compound & method & average volume per atom [A^3/atom] & measured \\
\hline
hcp Mg & DFT (PBEsol) & 22 & volume = 23.79 Å³/atom (diffraction) \\